DFT results

Calculations on BiTlPdBa (Cmcm) with r2SCAN+rVV10 yield a magnetic moment per atom of 0.00 μB/atom.
Calculations on LaNiSn (P-6m2) with r2SCAN yield a calculated Eg of 0.00 eV. As measured, LaNiSn (Pnma) has a band gap of 0 eV (a metal, no gap).
Calculations on Bi2PbAgNa4 (Pm) with r2SCAN+rVV10, from the Fermi surface yield a ⟨ωp⟩ of 2.06 eV.
Calculations on RhCoLi2O4 (P2/m) with PBEsol yield a calculated density of 5.77 g/cc.
Calculations on ZrS3 (P21/m) with a calculation of masses (PBEsol's bands fitted to HSE06's, without spin-orbit coupling) yield an assured electron density-of-states effective mass (HSE06) of 1.48 mₑ.
Calculations on Al3Li2 (I41/amd) with r2SCAN yield a formation energy per atom of -0.07 eV per atom.
Calculations on PdSrSi3 (I4mm) with r2SCAN yield a calculated density of 4.97 g/cc, a decomposition energy ΔEd (compound minus competing phases) of 8 meV per atom, an atomization energy per atom of 4.51 eV per atom and a D(EF) of 0.31 per eV per atom.
With r2SCAN, we obtain for InRh2Sc (P4/mmm) a room-temperature resistivity of 15.8 micro-ohm cm.
With Boltzmann equation in PET-MAD, on a structure that the potential relaxed and DFT didn't, we obtain for HfPtSe2S2 (P-3m1) (temperature: 300) a fractional contribution of the wave-like channel to κph at T = 300 K from the BTE using a machine-learning potential (MLP) of 0.0 %, a 4ph share of the total scattering rate of heat-carrying phonons at 300 K (phonon BTE with an ML potential) of 8 % and a phonon mean free path at 50% cumulative lattice thermal conductivity at 300 K (BTE, machine-learning potential) of 83.5 nm.
With r2SCAN+rVV10, we obtain for Sc4ZrRe2C7 (Cmmm) an ωp,max of 3.50 eV and a ratio of the largest to the intermediate principal plasma frequency of 1.1.
With r2SCAN, we obtain for OsTiP (P-62m) a solar absorptance of a flat surface of 46 %, a plasmonic quality factor −ε1/ε2 at 450 nm of 0.00, a reflectivity at 450 nm of 53 % and a reflectance difference between polarizations at 450 nm of 10 points.
Calculations on SnBi2Po2Te2 (R-3m) with r2SCAN+rVV10 yield a calculated density of 8.28 g/cc, a decomposition energy ΔEd (compound minus competing phases) of -17 meV per atom and an atomization energy per atom of 2.88 eV per atom.
With r2SCAN, we obtain for IrCa2SiI (R3m) a V/N of 25.8 Å3/atom.
Calculations on ZnMgCl4 (I-4) (start: r²SCAN) with G0W0@r2SCAN yield a lowest direct QP gap from one-shot GW starting from r2SCAN of 7.70 eV and a G₀W₀/r²SCAN gap difference Eg(direct) − Eg(fundamental) of 0.00 eV.
Calculations on ZnSiN2 (I-42d) (temperature: 300, carriers: electrons, doping: 19) with strained cells' stresses (r2SCAN+rVV10) yield a longitudinal modulus used as AMSET input of 391 GPa.
With r2SCAN, we obtain for SrMg5As4 (P-3m1) a calculated direct gap Eg^dir of 1.83 eV.
With PBEsol, we obtain for Li2WO4·H2O (P1) a calculated density of 3.81 g/cc.
With r2SCAN, we obtain for AgSbP2Se6 (P21) a r2SCAN electronic dielectric constant of 10.05.
Calculations on BeRb4P2 (R-3m) with an independent-particle absorption spectrum (r2SCAN+rVV10, shifted to HSE06's gap) (remark: by direct transitions alone, 0.78 eV above the indirect gap) yield an optical absorption edge taken at α = 1 μm⁻¹ of 2.45 eV.
With r2SCAN, of the electrons alone, we obtain for Pb2KSbTe4 (R-3m) an optical birefringence of 1.429 and a refractive index n of 3.981.
With r2SCAN, we obtain for SnNb4HfC4 (R-3m) a calculated density of 8.88 g/cc, an atomization energy per atom of 7.28 eV per atom and a D(EF) of 0.344 per eV per atom.
With r2SCAN, we obtain for PtCs2F6 (P-3m1) (remark: without LO-TO splitting) a maximum zone-center phonon frequency (no LO-TO splitting) of 578 1/cm. As measured, PtCs2F6 (P-3m1) has a highest zone-centre phonon of 590.7 cm⁻¹ (low-temperature Raman).
With self-consistent phonons (a learned potential corrected by r2SCAN, on DFT's structure as the potential relaxed it when warm), we obtain for Na2Li2Cu2Se3 (I4mm) (temperature: 300) a minimum static SCPH frequency in the supercell at 300 K with a machine-learned potential corrected to r2SCAN of 17 1/cm, a static ω of the softest cell-doubling phonon (T = 300 K, SCPH, r²SCAN-corrected ML potential) of 20 1/cm, a static-limit frequency of the softest q = 0 optical phonon at 300 K from SCPH with a machine-learned force field corrected to r²SCAN of 27 1/cm, a lowest optical ω_static(Γ), if polar (SCPH, 300 K, r2SCAN-corrected MLP) of 27 1/cm, a σ^A (300 K, SCPH, r²SCAN-corrected ML potential) of 0.42 and a mean atomic volume at 300 K by SCPH with an r²SCAN-corrected machine-learned force field of 18.86 Å3/atom.
With DD-r2SCANH with spin-orbit coupling, we obtain for KI (P63/mmc) a DD-r2SCANH minimum direct gap minus fundamental gap of 0.00 eV.
With PBEsol, we obtain for CuYSi (P63/mmc) a magnetic moment per atom of 0.00 μB/atom.
With r2SCAN+rVV10, we obtain for Tl2InBr2Cl (P-3m1) a V/N of 29.5 Å3/atom.
Calculations on SnRbCl3 (P21/c) with HSE06 yield a calculated direct gap Eg^dir of 3.56 eV.
Calculations on In5Cu2Li3O10 (P2/m) with r2SCAN yield a calculated Kane energy EP of the lowest direct interband transition of 0.00 eV.
Calculations on ZnBaPF (P4/nmm) with r2SCAN+rVV10 yield a magnetic moment per atom of 0.00 μB/atom.
With r2SCAN, we obtain for Pd3Ca3H2 (P4/mmm) a magnetic moment per atom of 0.00 μB/atom.
Calculations on NbSnCl7 (Cm) with r2SCAN+rVV10 yield a V/N of 28.2 Å3/atom.
With r2SCAN, we obtain for defect chalcopyrite CdIn2Te4 (I-4) a calculated density of 5.56 g/cc, a decomposition energy ΔEd (compound minus competing phases) of -18 meV per atom and an atomization energy per atom of 2.65 eV per atom. Measurements on it find a density of 5.9 g/cm³ (defect chalcopyrite).